With DFT-PBEsol, we obtain for Nb2WMo (P4/mmm) (remark: without LO-TO splitting) a highest zone-center phonon frequency of 268 cm-1. With r²SCAN+D3(BJ), we obtain for C4N5S3 (P-1) a lattice constant a of 4.155 Å, a lattice constant b of 8.404 Å, a lattice constant c of 9.912 Å, a density of 2.192 g/cm³, a mean distance to the nearest neighbour of 1.427 Å and a shortest distance from S to its first shell of neighbours of 1.620 Å. Measurements on C4N5S3 (P-1) find a = 4.446, b = 8.407, c = 9.671 Å (single crystal, 293 K, single-crystal X-ray diffraction, on the paper's own axes).